WV2MoO10 in P-4, No. 81, atomically thin sheet, number of layers: 2 by PBE+D3(BJ) → calculated bandgap energy 0.2 eV
γ-copper(I) bromide in F-43m, No. 216 by r²SCAN → calculated bandgap energy 0.9 eV; vs observed: band gap 2.91 eV (γ, 298 K, direct)
perovskite calcium manganite(100) in Pnma, No. 62, film thickness 5.4 Å by PBE (remark: not the ground state) → calculated bandgap energy 0.9 eV; vs observed: bulk CaMnO3 (Pnma): optical gap 1.55 eV (at room temperature, from the onset of optical conductivity)
SrSnS2(010) in P21/c, No. 14, film thickness 17.5 Å by HSE06@PBE → calculated bandgap energy 2.1 eV
Ti2Ga(11-20) in P63/mmc, No. 194, film thickness 9.0 Å by PBE → calculated bandgap energy 0.0 eV
Sc3In2N5 in C2/m, (100) surface, 13.8 Å film by LDA → calculated bandgap energy 0.0 eV
InBr, sheet by rSCAN → calculated bandgap energy 2.7 eV
wurtzite AlAs in P63mc, (11-20) surface, 10.0 Å film by PBEsol → calculated bandgap energy 1.5 eV; vs observed: bulk AlAs (F-43m): band gap 2.17 eV (298 K)